Computed values

BiZrHf in Pnma, (010) surface plane, 7.8 Å thick layer
functional: HISS+SOC
workfunction: 3.55 eV

LaCu2 in I41/amd
functional: r2SCAN meta-GGA
ΔE_f: -0.19 eV atom⁻¹

MgPd2Cu in P4/mmm, neutral Cu-on-Pd antisite, 32-atom cell, from the pure elements
functional: BEEF-vdW
remark: doubtful: it includes the strain energy of another functional's geometry
E_f: 0.71 eV

Ga8Cu3Pd2 in Cmmm, (010) surface plane, 18.4 Å thick layer
functional: r2SCAN+SOC
remark: doubtful: it includes the strain energy of another functional's geometry
surface energy γ: 1.14 J m⁻²

VK2Br6 in Fm-3m, neutral vacancy on the K sublattice, pure-element reservoirs, 36-atom supercell
functional: r2SCAN meta-GGA
E_f: 4.25 eV

Al2Te3 in I4_1md, Zn at the Al position, 1 of 12 replaced
functional: HSE06 hybrid DFT
computed maximum gap around the Fermi energy: 2.087 eV
computed gap between the highest occupied and lowest unoccupied levels: 0.000 eV
experiment: undoped Al2Te3 (phase not stated): band gap 2.5 eV

cinnabar-type CdTe in P3121, Ca substituting for Cd, 3.7% Ca
functional: r2SCAN0
computed maximum gap around the Fermi energy: 1.972 eV
computed gap between the highest occupied and lowest unoccupied levels: 1.972 eV
experiment: undoped CdTe (zinc blende, F-43m): band gap 1.47 eV (298 K)

MoNbTi6C4 in R3m
functional: vdW-DF2
electronic density of states near the Fermi level (within about 0.4 eV): 0.761 states/eV per atom

SrCaGaSi in Amm2, Na substituting for Ca, 1 in 7
functional: HSE06 hybrid DFT
energy of substitution: 1.04 eV

Hf3Ti2C2N3 in Imm2, (010) surface, 8.9 Å film
functional: DFT (PBEsol)
surface energy γ: 1.66 J m⁻²

Pt2Pd3Cu in P4/mmm
functional: PET-MAD-S 1.6 (machine-learned potential)
lowest Γ-point phonon frequency excluding acoustic modes (imaginary reported as negative): 57.33 cm⁻¹

Ru4Pt3 in I4/mmm, neutral Ru-on-Pt antisite (next to 8 Pt and 4 Ru), 35-atom cell, Ru-rich
functional: r2SCAN+D3(BJ)-ATM
remark: doubtful: it includes the strain energy of another functional's geometry
E_f: 0.38 eV

Sr2AgBi in Fm-3m, neutral Sr vacancy, 32-atom cell, from the pure elements
functional: r2SCAN meta-GGA
E_f: 2.15 eV

SiSbTe3 in R-3, two-dimensional (2D) nanosheet, 2 monolayers
functional: HSE06+D3
computed band gap: 1.28 eV
experiment: bulk SiSbTe3 (R-3): band gap 0.6 eV (powder, optical absorption edge)

Pb6S2SeTe3 in C2, neutral vacancy on the Te sublattice (site 1 of 3), pure-element reservoirs, 36-atom supercell
functional: r2SCAN meta-GGA
E_f: 2.20 eV

Al4Ni2IrRu in R-3m, In at the Ir position, 1 of 4 replaced
functional: optB88-vdW
remark: doubtful: it includes the strain energy of another functional's geometry
energy of substitution: 3.52 eV

InAg8 in I4/mmm, (001) surface plane, 6.2 Å thick layer
functional: r2SCAN+SOC
workfunction: 4.23 eV

V2CoNi2Si4 in P3m1
functional: r2SCAN meta-GGA
a: 3.779 Å
c-axis length: 9.701 Å
calculated density: 5.404 g/cm3
mean NN distance: 2.329 Å
shortest interatomic contact: 2.298 Å

Al5As3Sb2 in Imm2
functional: PET-MAD-S 1.6 (machine-learned potential)
atomic volume: 25.4 A^3/atom

ordered GaSe0.5S0.5 in R-3m
functional: HSE06+D3(BJ)
computed maximum gap around the Fermi energy: 1.933 eV
computed gap between the highest occupied and lowest unoccupied levels: 1.933 eV

Ni7Ir3 in C2/m, neutral H interstitial, supercell of 30 atoms
functional: HSE06 hybrid DFT
electronic density of states near the Fermi level (within about 0.4 eV): 0.852 states/eV per atom

Sc3RhNi2 in P4/mmm, (110) surface, 6.6 Å film
functional: BEEF-vdW
electronic density of states near the Fermi level (within about 0.2 eV): 0.722 states/eV per atom

tetragonal rutile VO2, Ge at the O position, 1 of 16 replaced
functional: HSE06 hybrid DFT
remark: doubtful: the cells may differ in a second way, such as a distortion that only some of them made, so their differences needn't come from the stated change
energy of substitution: 1.04 eV

Ag2Al in Cm, (010) surface, 4.4 Å film
functional: DFT-LDA
workfunction: 4.37 eV

Cu2CoRu in P4/mmm, (110) surface plane, 8.8 Å thick layer
functional: r2SCAN meta-GGA
net spin moment: 0.86 μB per atom

ordered Cd0.25Zn0.75O in P2_1, neutral Cd self-interstitial, pure-element reservoirs, 32-atom supercell
functional: DFT (PBEsol)
E_f: 1.72 eV

Ga12Al6O2N13As3 in P31m, middle pair
functional: DFT (PBEsol)
remark: doubtful: the cells may differ in a second way, such as a distortion that only some of them made, so their differences needn't come from the stated change
pair binding energy (negative = bound): -2.011 eV

V8Se3S in I4mm
functional: MACE-MPA-0 (machine-learned potential)
remark: doubtful: it includes the strain energy of another functional's geometry
alloy formation enthalpy from the P4/nmm parent compounds V2Se and V2S: -0.778 meV per atom

Ga2Co3Mn in P-3m1, neutral vacancy on the Ga sublattice (site 3 of 3), supercell of 36 atoms
functional: r2SCAN meta-GGA
remark: doubtful: the result may have an error that comes from the set-up or the analysis
average outward displacement of the defect's nearest neighbors: -0.040 Å

Pt4NiCu4, (001) film, about 7 Å thick (on the ordered crystal's own axes)
functional: r2SCAN meta-GGA
workfunction: 5.12 eV

BaO, (10-10) film, about 8 Å thick, with Ca for the outermost Ba
functional: r2SCAN meta-GGA
computed minimum direct band gap: 2.241 eV

ordered Ba3Mo0.5W0.5O6 in R-3
functional: r2SCAN+rVV10
remark: doubtful: it includes the strain energy of another functional's geometry
alloy formation enthalpy from the R-3 parent compounds Ba3MoO6 and Ba3WO6: 0.643 meV per atom